Computed values

| crystal | symmetry | case | experimental value | method | remark | result |
|---|---|---|---|---|---|---|
| InAg5 | P-62m, no. 189 | - | - | PET-OMAD-S (machine-learned potential) | - | elastic modulus C44 26.95 GPa; ν_H 0.378; longitudinal sound velocity v_l (polycrystalline) 3.697 km/s; transverse sound velocity v_t of the polycrystalline aggregate 1.638 km/s; Debye temperature from elastic wave velocities 212.7 K |
| Li3NbSeTe3 | R3m | - | - | r2SCAN+D3(BJ) | - | calculated band-gap energy 0.60 eV |
| Ag2Pd6B | Fm-3m, no. 225 | - | - | DFT (PBEsol) | - | intrinsic resistivity at 300 K 3.5 uOhm cm |
| Cu3Ni2 | C2/m | on the lattice of Mo3Ni2 | - | DFT (PBEsol) | - | lowest Γ-point phonon frequency excluding acoustic modes (imaginary reported as negative) 36.88 cm⁻¹ |
| SiSe2F5 | C2/m, no. 12 | shear strain of +1.5% between the [100] and [010] directions | - | rVV10 | without LO-TO splitting | highest Γ-point phonon frequency 780 cm⁻¹ |
| WLu6S12 | R-3, no. 148 | - | - | DFT (PBEsol) | - | electron effective mass m* 0.63 m_0 |
| ZnRb2O2 | Ibam, no. 72 | - | - | r2SCAN+D3(BJ) | - | static k value 10.9 |
| monoclinic indium orthovanadate | C2/m, no. 12 | - | InVO4 (Cmcm): volume = 13.53 Å³/atom (diffraction) | SevenNet-l3i5 (machine-learned potential) | - | atomic volume 14.5 A^3/atom |
| ZnMg3KPAs2 | Pmm2, no. 25 | - | - | LAK | - | calculated minimum direct band gap 1.756 eV |
| AgAl4 | R-3m | +1% uniaxial strain along [11-20] | - | EAM (force field) | without LO-TO splitting | highest Γ-point phonon frequency 289 cm⁻¹ |
| Hg2Cd3S4Te | Imm2, no. 44 | at 2 GPa | - | hybrid DFT (HSE06) | - | calculated band-gap energy 0.79 eV |
| Ag3Pt | Pm-3m, no. 221 | at 4 GPa | - | DFT (r2SCAN) | without LO-TO splitting | highest Γ-point phonon frequency 189 cm⁻¹ |